DFT results

Calculations on BeHgTe2 (space group I-42d) with HSE yield a total magnetic moment per atom of 0.0 μB per atom.
Calculations on Sn2Te3 (space group R-3m) with r2SCAN+rVV10 yield a total magnetic moment per atom of 0.0 μB per atom.
Calculations on Sc2S (space group R-3m) with r²SCAN yield a total magnetic moment per atom of 0.0 μB per atom.
Calculations on MoSTe (space group P-3m1) with r2SCAN+D4 yield a total magnetic moment per atom of 0.0 μB per atom.
With r2SCAN+rVV10, we obtain for Ba12In3O4 (space group Im-3) a total magnetic moment per atom of 0.0 μB per atom.
With rev-vdW-DF2, we obtain for CRe2 (space group P63/mmc) a total magnetic moment per atom of 0.0 μB per atom.
Calculations on MgO4PtZn (space group P4122) with r²SCAN yield a total magnetic moment per atom of 0.0 μB per atom.
Calculations on Ta2Cr2C3 (space group R-3m) with GGA-PBEsol yield a total magnetic moment per atom of 0.0 μB per atom.
Calculations on Te4Y3 (space group Cmmm) with r²SCAN yield a total magnetic moment per atom of 0.0 μB per atom.
With r²SCAN, we obtain for CoCu2O3 (space group Pmmn) a total magnetic moment per atom of 0.0 μB per atom.
With rev-vdW-DF2, we obtain for matlockite-type BaClF (space group P4/nmm) a total magnetic moment per atom of 0.0 μB per atom.
With r²SCAN, we obtain for Ga2Ni3Tm (space group P6/mmm) (remark: 4f moments left out) a total magnetic moment per atom of 0.0 μB per atom.
With r²SCAN, we obtain for BaGe2Pt5 (space group Pnma) a total magnetic moment per atom of 0.0 μB per atom.
With r2SCAN+rVV10, we obtain for Ho4MgS7 (space group Cm) (remark: 4f moments left out) a total magnetic moment per atom of 0.0 μB per atom.
With GGA-PBEsol, we obtain for BaZn2Sb2 (space group Pnma) a total magnetic moment per atom of 0.0 μB per atom.
Calculations on pyrite-type CdS2 with r²SCAN yield a total magnetic moment per atom of 0.0 μB per atom.
With HSE, we obtain for AcO4Ta (space group Cmc21) a total magnetic moment per atom of 0.0 μB per atom.
Calculations on Li5Mg2Ag5 (space group C2/m) with r²SCAN yield a total magnetic moment per atom of 0.0 μB per atom.
Calculations on C3Hf4O (space group Cmmm) with r²SCAN yield a total magnetic moment per atom of 0.0 μB per atom.
With r2SCAN+rVV10, we obtain for ordered Mg0.25Hg0.75S (space group I-42m) a total magnetic moment per atom of 0.0 μB per atom.
With r²SCAN, we obtain for ErMn6Sn6 (space group P6/mmm) (remark: 4f moments left out) a total magnetic moment per atom of 0.0 μB per atom. In experiments on it, the saturation moment per atom is 0.3 μB (4.2 K, high-field free-powder magnetisation).
With r2SCAN+rVV10, we obtain for arsenopyrite-type CoSb2 a total magnetic moment per atom of 0.0 μB per atom.
With r²SCAN, we obtain for V2GaC (space group P63/mmc) a total magnetic moment per atom of 0.0 μB per atom.
Calculations on Nb9Mo7 (space group Pm-3m) with r²SCAN yield a total magnetic moment per atom of 0.0 μB per atom.